{"formula": "Ge1 O6 Pd2", "case": "F_O defect (next to 2 Ge and 1 Pd) in a sheet, 1/30 substitution", "xc": "DFT-PBEsol", "CBM depth below vacuum [eV]": 6.23}
{"formula": "Ca2 Cd1 Sb2", "sg": "Cmc21, orthorhombic", "case": "(100) slab, 9.2-Å-thick slab", "xc": "DFT-PBEsol", "CBM depth below vacuum [eV]": 3.43}
{"formula": "O4 Pt1 Ti1", "sg": "I41md, tetragonal", "case": "(110) slab, 13.8-Å-thick slab", "xc": "HSE12+SOC", "CBM depth below vacuum [eV]": 5.90}
{"formula": "Cs1 Na1 Po1", "sg": "P4/nmm, tetragonal", "case": "(100) slab, 8.0-Å-thick slab", "xc": "DFT-PBEsol", "CBM depth below vacuum [eV]": 2.53}
{"formula": "hexagonal YH3O3", "case": "(0001) slab, 3.5-Å-thick slab", "xc": "vdW-DF-cx", "CBM depth below vacuum [eV]": 1.23}
{"formula": "Ce1 Co2 Ge2", "sg": "I4/mmm, tetragonal", "case": "(100) slab, 4.0-Å-thick slab", "xc": "DFT-r2SCAN", "CBM depth below vacuum [eV]": 4.06}
{"formula": "Cd3 Mg2 Se2 Te3", "sg": "Imm2, orthorhombic", "case": "(100) slab, 4.5-Å-thick slab", "xc": "DFT-PBEsol", "CBM depth below vacuum [eV]": 3.70}
{"formula": "cubic Mg2Si", "case": "(311) slab, 22.9-Å-thick slab", "xc": "HSE12s", "CBM depth below vacuum [eV]": 3.56}
{"formula": "Ag2 Ba2 Se5 Th1", "sg": "C2/m, monoclinic", "case": "(100) slab, 6.3-Å-thick slab", "xc": "HSE03", "CBM depth below vacuum [eV]": 3.12}
{"formula": "Ga3 N2 P1", "sg": "Cmc21, orthorhombic", "case": "(010) slab, 8.8-Å-thick slab", "xc": "HISS", "CBM depth below vacuum [eV]": 3.25}
{"formula": "MnS2", "sg": "P63mc", "case": "sheet, 1 layer", "xc": "MS1", "CBM depth below vacuum [eV]": 5.57}
{"formula": "γ-InSe", "sg": "R3m", "case": "sheet, 1 layer", "measured": "InSe (layered, R3m): electron affinity = 4.45 eV (few layers)", "xc": "PBEsol+D3(BJ)", "CBM depth below vacuum [eV]": 4.43}